Calculated properties

Crystal	Symmetry	Case	Method	Remark	Result	experiment
GeI6Rb2Sr	#123	at a pressure of 1.5 GPa	DFT (PBE)	-	lattice parameter a 6.080 Å; c 12.11 Å; density 4.052 g/cm³; ⟨dNN⟩ 3.215 Å; mean distance between the rubidium site and the 12 closest atoms 4.295 Å	-
AgIn2Sn2	#139	under uniaxial strain of -1% in the [110] direction	DFT (PBEsol)	-	lattice parameter a 3.233 Å; c 22.91 Å; density 7.974 g/cm³; ⟨dNN⟩ 3.105 Å; shortest In nearest-neighbour distance 3.233 Å; longest In bond length in the first coordination shell 3.404 Å	-
Ni2O6PbSr	#38	-	PBE+U	-	lattice parameter a 3.874 Å; b-axis lattice constant 7.607 Å; c 8.023 Å	-
marcasite-type As2Ru	#58	-	DFT (PBE)	-	lattice parameter a 5.485 Å; b-axis lattice constant 6.241 Å; c 3.010 Å; density 8.086 g/cm³; ⟨dNN⟩ 2.465 Å; shortest Ru nearest-neighbour distance 2.465 Å	a = 5.41, b = 6.17 Å (on the paper's own axes), density 8.364 g/cm³ (loellingite, 298 K)
ReSe4Ti	#187	at a pressure of 1.5 GPa	PBE+D3(BJ)	-	lattice parameter a 3.371 Å; c 12.00 Å; density 7.735 g/cm³; ⟨dNN⟩ 2.526 Å; shortest Re nearest-neighbour distance 2.518 Å; longest Re bond length in the first coordination shell 2.518 Å	-
BGaInN3	#8	-	DFT (PBEsol)	-	lattice parameter a 10.21 Å; b-axis lattice constant 3.034 Å; c 4.460 Å; density 6.338 g/cm³; ⟨dNN⟩ 1.741 Å; interaxial angle β in the conventional cell 115.8 deg	-
NaLa2FeO6	R-3	-	DFT (PBEsol)	-	lattice parameter a 5.676 Å; c 13.01 Å; density 6.210 g/cm³; ⟨dNN⟩ 1.987 Å; shortest Na nearest-neighbour distance 2.200 Å; longest Na bond length in the first coordination shell 2.200 Å	-
AsGa2In2Sb3	#6	biaxially strained by -3% in the (100) plane	r2SCAN meta-GGA	-	lattice parameter a 7.725 Å; b-axis lattice constant 4.277 Å; c 7.417 Å; density 5.784 g/cm³; ⟨dNN⟩ 2.572 Å; shortest In nearest-neighbour distance 2.623 Å	-
AlTa	#123	under uniaxial strain of +2% in the [001] direction	DFT (PBEsol)	-	lattice parameter a 2.789 Å; c 4.254 Å; density 10.43 g/cm³; ⟨dNN⟩ 2.789 Å; shortest Ta nearest-neighbour distance 2.789 Å; longest Ta bond length in the first coordination shell 2.901 Å	-
Mg2GeSiO6	R3	-0.5% biaxial strain in the (0001) plane	DFT (PBEsol)	-	lattice parameter a 4.848 Å; c 13.71 Å; density 4.380 g/cm³; ⟨dNN⟩ 1.854 Å; shortest Si nearest-neighbour distance 1.780 Å; longest Si bond length in the first coordination shell 1.846 Å	-
AlGa	#123	-	DFT (PBE)	-	lattice parameter a 2.976 Å; c 3.963 Å; density 4.574 g/cm³; ⟨dNN⟩ 2.891 Å; shortest Ga nearest-neighbour distance 2.891 Å; longest Ga bond length in the first coordination shell 2.976 Å	-
AlN2Sc	#164	-	DFT (PBEsol)	-	lattice parameter a 3.020 Å; c 14.80 Å; density 4.260 g/cm³; ⟨dNN⟩ 2.125 Å	-
MgO5Zn4	#44	-	r2SCAN meta-GGA	-	lattice parameter a 3.231 Å; b-axis lattice constant 16.12 Å; c 4.550 Å; density 5.126 g/cm³; ⟨dNN⟩ 1.969 Å; shortest O nearest-neighbour distance 1.957 Å	-
N6Ti5Zr	#12	biaxially strained by -2% in the (001) plane	r2SCAN meta-GGA	-	lattice parameter a 5.170 Å; b-axis lattice constant 8.959 Å; c 5.332 Å; density 5.893 g/cm³; ⟨dNN⟩ 2.092 Å; shortest N nearest-neighbour distance 2.066 Å	-
F3MoN3Te	#8	-	DFT (PBEsol)	doubtful	lattice parameter a 8.292 Å; b-axis lattice constant 9.805 Å; c 4.376 Å; mean distance between the tellurium site and the 6 closest atoms 2.595 Å	-
ClSbTa	#156	at a pressure of 8 GPa	PBE+D3(BJ)	-	lattice parameter a 3.077 Å; c 7.049 Å; density 9.717 g/cm³; ⟨dNN⟩ 2.637 Å; shortest Sb nearest-neighbour distance 2.926 Å; longest Sb bond length in the first coordination shell 3.077 Å	-
BaO6SrTi2	#44	-	DFT (PBEsol)	-	lattice parameter a 5.582 Å; b-axis lattice constant 7.854 Å; c 5.593 Å; density 5.644 g/cm³; ⟨dNN⟩ 2.070 Å	-
BaSrRu2O6	Imm2	+1.6% biaxial strain in the (001) plane	DFT (PBE)	-	lattice parameter a 5.753 Å; b-axis lattice constant 8.125 Å; c 5.629 Å; density 6.602 g/cm³; ⟨dNN⟩ 2.141 Å; shortest Ru nearest-neighbour distance 2.019 Å	-
I2PPbY	#187	at a pressure of 4 GPa	PBE+D3(BJ)	-	lattice parameter a 4.350 Å; c 10.86 Å; density 5.421 g/cm³; ⟨dNN⟩ 2.949 Å; shortest Y nearest-neighbour distance 2.511 Å; longest Y bond length in the first coordination shell 2.511 Å	-
Pb5Se2Te3	C2/m	-1% biaxial strain in the (001) plane	DFT (PBEsol)	-	lattice parameter a 13.95 Å; b-axis lattice constant 6.264 Å; c 9.987 Å; density 8.445 g/cm³; ⟨dNN⟩ 3.072 Å; shortest Te nearest-neighbour distance 3.132 Å	-
Ge3Si4Sn3	#44	-	DFT (PBE)	-	lattice parameter a 4.174 Å; b-axis lattice constant 4.175 Å; c 29.59 Å; density 4.420 g/cm³; ⟨dNN⟩ 2.514 Å; shortest Sn nearest-neighbour distance 2.598 Å	-
CHf2N2Ti	#44	biaxially strained by +1.5% in the (001) plane	r2SCAN meta-GGA	-	lattice parameter a 3.209 Å; b-axis lattice constant 4.557 Å; c 9.402 Å; density 10.75 g/cm³; ⟨dNN⟩ 2.220 Å; shortest N nearest-neighbour distance 2.226 Å	-
BaMnPAs	I4/mmm	+0.8% biaxial strain in the (110) plane	DFT (PBEsol)	-	lattice parameter a 3.927 Å; c 23.27 Å; density 5.519 g/cm³; ⟨dNN⟩ 2.693 Å; shortest Ba nearest-neighbour distance 3.325 Å; longest Ba bond length in the first coordination shell 3.927 Å	-
CdMnSSe	#160	-	DFT (PBEsol)	-	lattice parameter a 3.777 Å; c 18.72 Å; density 5.996 g/cm³; ⟨dNN⟩ 2.628 Å	-